First-principles data

When rock-salt NNb is calculated with DFT-r2SCAN, the net magnetic moment μ is 0.00 μ_B/atom.

In the lab, ClKO4 (Pnma) shows a volume of 14.80 Å³/atom (120 K, diffraction). When ClKO4 (I41/amd) is calculated with DFT-PBE, the V/N is 17.8 Å^3/atom.

When Ba2F2Te (I4/mmm) is calculated with G0W0 with spin-orbit coupling, the calculated electronic band gap is 3.92 eV.

We ran DFT-r2SCAN on AsB2NaO6 (P-31c) and found that its formation enthalpy is -2.08 eV/atom.

We ran DD-r²SCANH on B2BeF8 (I-42d) and found that its calculated electronic band gap is 16.29 eV.

We ran DFT-PBE on rhombohedral HgMnO3 and found that its net magnetic moment μ is 0.00 μ_B/atom.

When CuTe6Th2 (Pm) is calculated with r²SCAN+rVV10, the compression modulus is 55 GPa.

When VO (Pmmn) (start: HSE06) is calculated with spin-polarised G0W0 from HSE06, the energy of the lowest unoccupied d state relative to the CBM (G0W0 on HSE06) is 0.42 eV.

We ran DFT-r2SCAN on C2Ca2S (P4/nmm) and found that its net magnetic moment μ is 0.00 μ_B/atom.

We ran r²SCAN+U+rVV10 on CaCrO6Te (C2) and found that its density ρ is 4.70 g/cm3 and its formation energy ΔE_cp relative to the most competing phases is 19 meV/atom.

We ran DFT-HSE06 on BeCa2P2 (Pbcm) and found that its calculated electronic band gap is 1.17 eV.

We ran DFT-r2SCAN on TiGeO4 (I41md) and found that its density ρ is 5.17 g/cm3, its formation energy ΔE_cp relative to the most competing phases is 50 meV/atom and its energy of cohesion is 5.84 eV/atom.

When Ba5Mn2Sn2Te3 (I4/mmm) is calculated with DFT-r2SCAN, the V/N is 38.2 Å^3/atom.

When YPb (P4/mmm) is calculated with DFT-r2SCAN, the formation enthalpy is -0.58 eV/atom.

We ran DFT-r2SCAN on GaLiO6Si2 (C222) and found that its calculated direct gap E_g^dir is 5.42 eV.

We ran r²SCAN+D4 on Br3Cl6P (P1) and found that its density ρ is 2.52 g/cm3 and its formation energy ΔE_cp relative to the most competing phases is 37 meV/atom.

We ran r²SCAN+rVV10 on Br3S4Si2Ti (Imma) and found that its formation energy ΔE_cp relative to the most competing phases is 33 meV/atom.

When CoLa (R-3m) is calculated with DFT-r2SCAN, the energy of the lowest non-ferromagnetic order relative to the ferromagnetic state is 22 meV per magnetic atom.

When CsO3Pt2 (R-3m) is calculated with r²SCAN+rVV10, the density ρ is 8.73 g/cm3, the formation energy ΔE_cp relative to the most competing phases is 42 meV/atom and the energy of cohesion is 4.46 eV/atom.

We ran DFT-HSE06 on CsNaTe (P4/nmm) and found that its formation enthalpy is -1.15 eV/atom.

We ran DFT-r2SCAN on Li2CuZrO4 (Cccm) and found that its density ρ is 4.83 g/cm3, its formation energy ΔE_cp relative to the most competing phases is 34 meV/atom and its energy of cohesion is 5.39 eV/atom.

We ran r²SCAN+U, with Eu²⁺ and U = 5 eV on EuHfO3 (Imma) and found that its r2SCAN+U bandgap with 4f electrons treated as valence is 2.27 eV.

When Gd4N2SSe2 (C2/m) is calculated with r²SCAN+rVV10, the V/N is 22.6 Å^3/atom.

When LiLu2NbO6 (Pmn21) is calculated with DFT-HSE06, the V/N is 12.8 Å^3/atom.